Formula	Symmetry	lab value	Theory	V/N [Å³/atom]
AgI	P63/mmc	AgI (P6mm): volume = 34.45 Å³/atom (diffraction)	r2SCAN+rVV10	28.3
Zr<sub>6</sub>FeNi<sub>2</sub>	I4/mcm	-	DFT (PBE)	18.5
MnFeO<sub>4</sub>	Cmmm	-	r2SCAN meta-GGA	9.0
Cu<sub>2</sub>HgS<sub>2</sub>	Amm2	-	r2SCAN meta-GGA	19.1